First-principles data

Within r2SCAN+rVV10, KNaCdSnS4 (space group I-4) is found to have a gap slope with pressure of 12.6 meV/GPa, a calculated gap slope with log volume of -0.32 eV, a calculated least direct gap slope with log volume of -0.32 eV and a hydrostatic bulk modulus of 25.9 GPa.
Sc8As3PSe4 (space group R-3m) was studied in DFT-r2SCAN, where its nearest neighbours (Sc–P) equals 2.63 Å, its nearest neighbours (Sc–As) equals 2.68 Å and its nearest neighbours (Sc–Se) equals 2.78 Å.
Within r2SCAN+rVV10 shifted to the HSE06 gap, GeNF (space group Cmc21) is found to have a refractive index at 589 nm (along a) of 1.89, a refractive index at 589 nm (along b) of 1.70 and a refractive index at 589 nm (along c) of 1.87.
Within DFT-r2SCAN, Ti4VB6 (space group Cmmm) is found to have a unscreened plasma energy of free electrons of 3.52 eV, a least unscreened plasma energy over polarisations of 2.35 eV, a lowest plasmon of 8.13 eV, a sunlight absorbed by an opaque piece of 46 %, a daylight through a 10 nm film of 28 % and a width of hyperbolic range of 0.00 eV.
Ba5Sn2Te2 (space group Cmce) was studied in r2SCAN+rVV10, where its nearest neighbours (Sn–Sn) equals 3.00 Å and its nearest neighbours (Ba–Te) equals 3.56 Å.
ordered Ta0.25Nb0.75VO5 (space group Pm) was studied in DFT-r2SCAN, where its cohesive energy with spin-orbit coupling equals 6.39 eV/atom.
Within r2SCAN+SOC, NiMn2Se4 (space group Fd-3m) is found to have a spin magnetisation of 0.50 T.
Within r2SCAN+rVV10, Ba6BiS2I3 (space group C2/m) is found to have a states at the Fermi level of 0.38 per eV per atom.
SrCaAgTe3 (space group Cmcm) was studied in r2SCAN+rVV10, where its nearest neighbours (Ag–Te) equals 2.78 Å, its nearest neighbours (Ca–Te) equals 3.13 Å and its nearest neighbours (Sr–Te) equals 3.35 Å.
CsKTeO3 (space group P-3m1) was studied in DFT-r2SCAN, where its distance to the next valence band equals 0.00 eV.
Within DFT-r2SCAN, ScZrCu6 (space group Pmm2) is found to have an interband ε2 (3 eV) of 13 and an interband ε2 (5 eV) of 13.
Within DFT-r2SCAN, TaMnRuAl (space group F-43m) is found to have a volume of 14.1 Å³ per atom.
Within DFT-HSE06, Ba3Ga2N4 (space group Pnna) is found to have a calculated least direct gap of 2.74 eV and a calculated band gap with spin-orbit coupling of 2.63 eV.
BaSrNi4V4O16 (space group I-4c2) was studied in r2SCAN+U, where its electron mass (in the ab plane) equals 6.2 m_e and its electron mass (along c) equals 19 m_e.
Ag2TeO3 (space group P2_1/c) was studied in DFT-r2SCAN, where its energy above hull equals 32 meV/atom, its cohesive energy equals 3.39 eV/atom, its density equals 7.09 g/cm³ and its formation energy with spin-orbit coupling equals -0.627 eV/atom.
Within r2SCAN+rVV10, NbO2I (space group Pnma) is found to have a bulk over shear modulus of 1.57, a longitudinal sound speed of 3.95 km/s, a transverse sound speed of 2.32 km/s, a mean sound speed of 2.57 km/s, a Debye temperature of 286 K and a minimum lattice thermal conductivity of 0.66 W/(m K).
Within DFT-HSE06, C7H5NO5Sr (space group P-1) is found to have a calculated least direct gap of 4.36 eV and a calculated band gap with spin-orbit coupling of 4.27 eV.
Cu3Mn(SeO3)4 (space group P-1) was studied in r2SCAN+U shifted to the HSE06 gap, where its calculated onset above band gap equals 0.19 eV, its onset of direct absorption at 10 per μm equals 3.07 eV, its direct absorption at 589 nm equals 3.2 per μm and its efficiency of an ideal solar cell 0.5 μm thick by direct absorption equals 15.6 %.
Within DFT-r2SCAN, Sn2IF3 (space group Cmcm) is found to have a hole mass (along a) of 0.55 m_e, a hole mass (along c) of 0.83 m_e and a hole mass (along b) of 1.4 m_e.
Within DFT-r2SCAN, Ni21InB20 (space group Pm-3m) is found to have a volume of 8.6 Å³ per atom. As measured, it has a volume of 8.79 Å³/atom (293 K, diffraction).
VFe2Rh3 (space group Cmmm) was studied in DFT-r2SCAN, where its states at the Fermi level equals 0.69 per eV per atom.
Within DFT-HSE06, K2FeGeO4 (space group I-4) is found to have a calculated band gap of 2.81 eV.
Within DFT-r2SCAN, ordered Sc3SbTe1.5Se0.5 (space group C2/m) is found to have a mean Bader basin volume (Sc) of 12.4 Å³, a mean Bader basin volume (Sb) of 37.8 Å³, a mean Bader basin volume (Te) of 38.4 Å³ and a mean Bader basin volume (Se) of 30.9 Å³.
TiWB (space group Cmcm) was studied in DFT-r2SCAN, where its interband ε2 (3 eV) equals 17 and its interband ε2 (5 eV) equals 16.